Simulation summary

At the DFT (r2SCAN) level, BaSr(BH4)3Cl (Cmcm) shows a volume of 13.0 Å³/atom.
At the DFT-PBE level, chromous iodide (Pmmn) shows a volume of 39.6 Å³/atom. Measurements on CrI2 (Cmc21) find a volume of 33.43 Å³/atom (diffraction).
At the DFT (r2SCAN) level, Cs2Ti2Si2O9 (P-3m1) shows a volume of 21.7 Å³/atom.
According to r2SCAN+D4, CdThBr6 (cadmium thorium bromide) (P-31c) has a volume of 34.8 Å³/atom.
According to DFT (r2SCAN), CuPa2O6 (copper protactinium oxide) (Cmce) has a volume of 12.3 Å³/atom.
At the DFT (r2SCAN) level, LiBe2BO4 (Pc) shows a volume of 7.0 Å³/atom.
According to DFT (r2SCAN), intermetallic Ru2NbAl (Fm-3m) has a volume of 14.6 Å³/atom. Experimentally, it has a volume of 14.43 Å³/atom (diffraction).
At the r2SCAN+rVV10 level, CdP8Te (P2) shows a volume of 23.6 Å³/atom.